Calculated properties

DFT (LDA) gives 1T-TiSe2 in P-3m1 a volume of 20 Å³ per atom. Measurements on it find a volume of 21.80 Å³/atom (diffraction).
PBE+D3(BJ) predicts that MgO2Sn in P4mm (at 4 GPa) has an electron effective mass of 0.44 electron masses.
DFT-r2SCAN predicts that Ir5Ru in C2/m (-1.2% uniaxial strain along [001]) has a density of states within about 0.2 eV of the Fermi level of 0.808 states/eV per atom, an energy relative to the unstrained cell of 4.021 meV/atom and a uniaxial stress, positive in tension of -7.772 GPa.
DFT-PBEsol predicts that AgCu7O4 in P2/m (+1.5% biaxial strain in the (010) plane) (remark: doubtful: the k-points may have missed a band edge, or a crossing of bands) has an electron effective mass of 1.07 electron masses.
revPBE+D3(BJ) predicts that CaSi2Tl2 in P4mm (-0.5% biaxial strain in the (110) plane) has an energy relative to the unstrained cell of 0.301 meV/atom and a mean in-plane stress, positive in tension of -0.345 GPa.
DFT-PBE gives Ni6Ga6Sb in Immm a largest spin moment on one atom of 0.000 μB.
PET-MAD-S 1.6 (machine-learned potential) gives BaHgTe2 in R-3m a volume of 36 Å³ per atom.
DFT-PBEsol gives AsGaInP in Pm (+2.4% biaxial strain in the (100) plane) a lattice constant a of 5.605 Å, a lattice constant b of 4.165 Å, a lattice constant c of 8.370 Å, a density of 4.936 g/cm³, a mean distance to the nearest neighbour of 2.444 Å and a shortest distance from In to its first shell of neighbours of 2.546 Å.